Simulation summary

Calculations on the tetragonal TiTaN2(1 0 0) surface in P4/mmm with r²SCAN+rVV10 yield a surface formation energy of 2.33 J m⁻².

With r2SCAN, we obtain for the tetragonal Sc3SiN(0 0 1) surface in P4/mbm a surface formation energy of 1.34 J m⁻².

With the study of doping limits (r²SCAN, against HSE06's band edges), we obtain for KLaSiS4 in P21 a depth of the n-type pinning level below the bottom of the conduction band of 0.83 eV.

Calculations on the rhombohedral Fe6Ga(01-18) surface in R-3m with r2SCAN yield a surface formation energy of 2.36 J m⁻².

With r2SCAN, we obtain for a neutral Ca vacancy (VCa) in orthorhombic CaAlO(BO3) in Ccc2 a total magnetic moment difference (cell with one vacancy minus perfect cell) of 0.00 μ_B.

Calculations on the hexagonal LuPt2Cu3(21-31) surface in P6/mmm with r²SCAN+rVV10 yield a surface formation energy of 2.00 J m⁻².

With r²SCAN0, we obtain for Ca26ZnO27 in Fm-3m a total magnetic moment per atom of 0.00 μ_B/atom.

With r2SCAN, we obtain for triclinic LaTi7Ta8C16 in P-1 a ΔE_f of -0.71 eV/atom.

With r2SCAN, we obtain for monoclinic Cu2CdGeTe3S in Cm (temperature: 300) a κ_L along the highest-κ direction at 300 K (r2SCAN, BTE) of 4.23 W/m·K, an isotope-pure κ_ph at T = 300 K, averaged over directions (BTE, r2SCAN) of 3.88 W/m·K, a r2SCAN BTE 4ph share of heat-carrying phonon scattering at T = 300 K of 13.2 %, a Λ_50 at 300 K (phonon BTE, r2SCAN) of 112.7 nm, a r2SCAN phonon thermal conductivity in the a direction at 300 K from Boltzmann transport theory of 4.21 W/m·K and a component of the lattice thermal conductivity tensor along b at 300 K (DFT-r2SCAN, BTE) of 3.91 W/m·K.

Calculations on tetragonal Pr6Zn5 in I4/mmm with r2SCAN yield a rigidity modulus of 27 GPa and an elastic modulus of 68 GPa.

Calculations on NbCd8GaSn4Ge2P16 in I-4 (no spin) with r²SCANh yield an average volume per atom of 24.1 Å³ per atom.

With r²SCAN+rVV10, we obtain for the (10-11) surface of Rb4SrI6 in R-3c a surface formation energy of 0.23 J m⁻².

With r2SCAN, we obtain for rhombohedral InZr4S8 in R-3m a rigidity modulus of 20 GPa and an elastic modulus of 46 GPa.

Calculations on the Heusler Ni2ZrGa(1 1 0) surface in Fm-3m (spin-unpolarized) with r2SCAN yield a surface formation energy of 1.66 J m⁻².

With r2SCAN, we obtain for the hexagonal MgIr2(11-22) surface in P63/mmc a surface formation energy of 2.04 J m⁻².

Calculations on La5Bi3 in P63/mcm with r²SCAN+rVV10 yield a rigidity modulus of 29 GPa and an elastic modulus of 73 GPa.

Calculations on the (001) surface of V5SiC2 in Immm with r2SCAN yield a vacuum work function of 4.58 eV.

With r2SCAN, we obtain for the G-phase Ta6Ni16Ge7(1 1 1) surface (spin-unpolarized) a surface formation energy of 2.12 J m⁻².

Calculations on Ruddlesden–Popper Sr3Ti2O7 in I4/mmm with r2SCAN (remark: no self-trapped carrier was found) yield an E_ST (electron) of 0.00 eV and an E_ST (electron localised on a metal or metalloid) of 0.00 eV.

With r2SCAN, we obtain for W2In in P-3m1 a mass density of 15.55 g/cm3, a decomposition energy ΔE_d (compound minus competing phases) of 467 meV/atom, a crystal binding energy relative to isolated atoms of 5.65 eV/atom and a DOS(E_F) of 0.56 per eV per atom.

Calculations on orthorhombic MgIrB in Pnma with r²SCAN+rVV10 yield a total magnetic moment per atom of 0.00 μ_B/atom.

Calculations on the monoclinic Y6C2N(4 0 -1) surface in C2/m with r²SCAN+D4 yield a surface formation energy of 1.12 J m⁻².

With r2SCAN, we obtain for trigonal K2SnSb2Se6 in P-3 an ion-clamped dielectric constant (r²SCAN) of 7.05.

With PBE0, we obtain for rhombohedral Sr24Ca7MnO32 in R3m (remark: the magnetic order is undecided) a maximum magnetic moment on an individual atom of 4.06 μ_B and a saturation magnetization of 0.06 T.

Calculations on O in an interstitial position (O_i) in tetragonal AgIn3P2Te2 in P-4m2 with r²SCAN+rVV10 yield a binding energy of an extra oxygen atom to the host lattice of 1.71 eV, an effective volume of one added oxygen atom of 12.6 Å3 and a net cell magnetic moment change ΔM for one added O atom of 0.00 μ_B.

Calculations on cubic lead(II) fluoride (PbF2) in Fm-3m with r²SCAN+rVV10 yield an average volume per atom of 17.1 Å³ per atom. Experimentally, it has a volume of 17.46 Å³/atom (diffraction).

Calculations on orthorhombic La4Pd3Sn in Pmm2 (species: O2) with r2SCAN yield an energy released on O2 uptake of 11.53 eV per molecule and a gravimetric O2 uptake in the first step of 0.6 %.

With r²SCAN+rVV10, we obtain for monoclinic BaSbBr in P21/m a mass density of 5.55 g/cm3, a decomposition energy ΔE_d (compound minus competing phases) of -33 meV/atom, a crystal binding energy relative to isolated atoms of 3.91 eV/atom and a DOS(E_F) of 0.01 per eV per atom.

With r2SCAN, we obtain for tetragonal Zr6Sn2O in P4/mnc an average volume per atom of 20.1 Å³ per atom.

With a fit to the RPA's screening (on r²SCAN's bands), we obtain for SrIn2Te2Se2 in Cccm a reciprocal screening length of 1.15 Å⁻¹.

Calculations on trigonal Ce2ZrO6 in P-3m1 with HSE06 yield a calculated smallest direct band-gap energy E_g,dir of 3.42 eV.

Calculations on the (100) surface of AgGa3(NO2)4(NO3)16 in P1 with r²SCAN+rVV10 (remark: perhaps lowered by a distortion) yield a surface formation energy of 0.20 J m⁻².